Crystal & Space group & Functional & Bulk modulus [GPa] & experiment \\
\hline
ZrSiO4 & I4_1/amd, tetragonal & r2SCAN & 226 & bulk modulus = 230 GPa (zircon, tetragonal, earlier measurement) \\
quadruple perovskite LaCu3Fe4O12 & - & r2SCAN+U & 205 & bulk modulus = 133 GPa (volume against hydrostatic pressure) \\
HT-clinoenstatite MgSiO3 & - & r2SCAN & 120 & bulk modulus = 106.9 GPa (high-pressure clinoenstatite, 300 K, isothermal, uncertainty 26 GPa) \\
Ca2FeIrO6 (calcium iron iridium oxide) & P2_1/c, monoclinic & r2SCAN+U & 176 & - \\
Y3NiGaS7 & P63 & r2SCAN & 67 & - \\
orthorhombic BaCl2 & Pnma & r2SCAN & 33 & bulk modulus = 47.2 GPa \\
Sc4TaN5 (scandium tantalum nitride) & I4/m, tetragonal & r2SCAN & 242 & - \\
ReTeS & F-43m, cubic & r2SCAN+rVV10 & 86 & - \\